BaHo2BeO5 (space group P4/mbm) by r2SCAN meta-GGA → modulus of rigidity 62 GPa, Young's modulus of elasticity 165 GPa
C-doped GaAs (10^15.5 cm⁻³) grown at 550 °C with an anion share of 0.6 by VASP (PBEsol) → log10 of the free hole concentration p in cm⁻³ 16.42, supersaturation of the dopant 0.891 eV
SiO2: α-quartz with 3 Ge and 1 O added, and 3 Si removed, in charge state −2, structure 8a6755 by our DFT code (PBEsol) → energy change from the start -1.00 eV
InNiAsO6 (space group #163) by r2SCAN+rVV10 → enthalpy of formation -1.45 eV per atom
1T-TiS2 (space group #164) by r2SCAN+D4 → enthalpy of formation -1.52 eV per atom [expt.: formation enthalpy -407.1 kJ/mol (A (low-temperature solid), 298 K)]
Sn2CsBr4Cl (space group #140) by r2SCAN+rVV10 → net spin moment 0.00 μB/atom
cubic perovskite CaTlF3 by r2SCAN meta-GGA → cell volume per atom 17.5 A^3/atom
GaSbO4 (space group I41md) by r2SCAN+rVV10 → enthalpy of formation -1.87 eV per atom
RhOs2LaB2 (space group #65) by r2SCAN meta-GGA → cell volume per atom 13.8 A^3/atom
TlSbO2 (space group #9) by r2SCAN meta-GGA → cell volume per atom 21.0 A^3/atom
PbGeS2 (space group #26) by rev-vdW-DF2 → net spin moment 0.00 μB/atom
H/OH/SH-terminated Si(111) (θ = 1/3 each, ε = −2%) by VASP (PBE) (remark: counted from the hydrogen-terminated face) → surface stress change Δτ 0.202 N/m
Si-face 3C-SiC(111) terminated with 2/3 ML CN and 1/3 ML CH3 under −3% strain by our DFT code (LDA) → surface grafting energy 0.261 eV per site, depth of the valence band maximum below the vacuum level 8.95 eV, vacuum level relative to the conduction band minimum 7.87 eV
Yb3S2F4 (space group #139) by r2SCAN meta-GGA → cell volume per atom 15.3 A^3/atom [expt.: volume 15.48 Å³/atom (diffraction)]
Ga5Ag5Te6S4 (space group #21) by DD-r2SCANH with spin-orbit coupling → calculated Eg 1.27 eV
TiAlLiO4 (space group #91) by r2SCAN+rVV10 → enthalpy of formation -3.14 eV per atom